DFT results

## TiMo2RuN2 [Imm2]
PBEsol results
density of states within about 0.4 eV of the Fermi level: 0.572 states/eV per atom

## FeCoPd [P3m1]
EAM (force field) results
volume: 12.7 Å³ per atom

## GeSb2S4, 2D sheet, double layer, interlayer rotation 180°, S over a subsurface S site
LDA results
remark: doubtful
work function: 4.99 eV

## Ca2SrMgSi2 [Pmc2_1], 1/1 superlattice
LDA results
remark: doubtful: it includes the strain energy of another functional's geometry
formation energy: -0.43 eV per atom

## CoTe2, 2D sheet, 2L, parallel, top-layer Te over bottom-layer Co
rev-vdW-DF2 results
work function: 5.07 eV

## GaSe, sheet, two layers, parallel, Se over Ga
PBE+D3(BJ) results
calculated band gap: 1.50 eV

## KLaHfTiO6 [Pmm2], 2/2 superlattice
HSE06 results
calculated band gap: 3.80 eV

## PtSSe, sheet
PBE+D3(BJ) results
formation energy: -0.26 eV per atom

## Sn2SeS3 [C2]
HSE06@PBE results
calculated band gap: 2.63 eV

## FePtPdNi [Pmmm]
PBEsol results
density of states within about 0.4 eV of the Fermi level: 0.986 states/eV per atom
spin polarisation near the Fermi level: -51.41 %
largest spin moment on one atom: 3.189 μB

## ZrS2, sheet, two layers, parallel, S over a deeper S
LDA results
binding energy of the two layers: 0.210 J/m²

## HfTiSe2TeS [P3m1], 1/1 superlattice
r2SCAN+D3(BJ) results
calculated band gap: 0.00 eV

## WMoSe2S2 [P-6m2], 2/2 superlattice
rev-vdW-DF2 results
remark: doubtful: it includes the strain energy of another functional's geometry
formation energy: -0.81 eV per atom

## MoWTe2Se2 [P3m1], 1/1 superlattice
PBE results
calculated band gap: 0.69 eV

## WMoSeSTe2 [P3m1], 2/2 superlattice
rev-vdW-DF2 results
volume: 22.0 Å³ per atom

## NaLiNb2O6 [R3], 1 + 1 superlattice
PET-OMat-S (machine-learned potential) results
volume: 12.0 Å³ per atom

## GaSbAl2N2As2 [P3m1], 2 + 2 superlattice
MACE-MPA-0 (machine-learned potential) results
formation energy: -0.16 eV per atom

## CaSnF2I2 [P4mm]
PBE0@PBE results
calculated band gap: 3.61 eV

## HfVO4 [I-4m2]
PBE results
remark: doubtful: it includes the strain energy of another functional's geometry
formation energy: -2.90 eV per atom

## HfZrTi2N2 [P2_1], 2/2 superlattice
PBE results
formation energy: -1.22 eV per atom

## AgCu3Ni2AlSn [Pmm2], 2/2 superlattice
PBEsol results
volume: 13.2 Å³ per atom

## face-centered cubic Cu
PBE results
volume: 12.0 Å³ per atom
measured: volume 11.81 Å³/atom (diffraction)

## Pb4S2SeTe [Pm]
HSE06 results
calculated band gap: 0.52 eV

## HfTiO4 [I-4m2], 1/1 superlattice
PBEsol results
density: 6.367 g/cm³
mean distance to the nearest neighbour: 1.977 Å
lattice constant a: 3.880 Å
lattice constant c: 10.06 Å
mean distance from Ti to its 6 nearest neighbours: 1.972 Å
mean distance from Hf to its 6 nearest neighbours: 2.059 Å
measured: HfTiO4 (Pbcn): density 7.21 g/cm³